First-principles data

compound, space group, observed, theory, volume [Å³ per atom]
Ir6Mo2B, "P-3m1, trigonal", -, r2SCAN, 14
La2RbF7, "P6_3/mmc, hexagonal", -, r2SCAN, 19
TaKO2, "P-6m2, hexagonal", -, r2SCAN+rVV10, 12
CuLuPbSe2S, "Pnma, orthorhombic", -, r2SCAN, 23
Cu2Ru3Ti4, "I4/mmm, tetragonal", -, PBE, 14
Sr4Ga5Al3O16, P1, -, r2SCAN, 14
rhombohedral zinc thioindate, -, volume = 22.65 Å³/atom (diffraction), optB86b-vdW, 23
Ag4IBr4Cl, Cm, -, r2SCAN+rVV10, 26
PbBI5, I-4, -, r2SCAN+rVV10, 38
A15 Nb3Pb, Pm-3n, volume = 18.30 Å³/atom (diffraction), r2SCAN, 19
defect chalcopyrite Hg2SnSe4, I-4, volume = 27.55 Å³/atom (diffraction), HSE06, 29
chromium thiobromide, "Pmmn, orthorhombic", -, r2SCAN+rVV10, 22
Ca3HgO4, C2/m, -, r2SCAN+rVV10, 15
TaCsB2O6, "Cm, monoclinic", TaCsB2O6 (Pmn21): volume = 14.41 Å³/atom (diffraction), r2SCAN, 15
RhZr2, "C2/m, monoclinic", -, r2SCAN, 20
Th2SiP6O21, "P2_1/m, monoclinic", -, r2SCAN, 14
Rb2Te2, "Immm, orthorhombic", -, r2SCAN+rVV10, 48
Tl2IBr, "Pmma, orthorhombic", -, rev-vdW-DF2, 37
ZrCu2Br6, "R-3, rhombohedral", -, r2SCAN+rVV10, 27
PbInPd3Se2, "R-3m, rhombohedral", -, r2SCAN, 21
Y2OS2, "P2_1/c, monoclinic", "volume = 19.20 Å³/atom (293 K, diffraction)", r2SCAN, 19
Nb3KO7, "Pmmm, orthorhombic", -, r2SCAN, 12
PaRh2P2, P-3m1, -, r2SCAN, 17
Os3Re4Zr2, "Immm, orthorhombic", -, r2SCAN, 16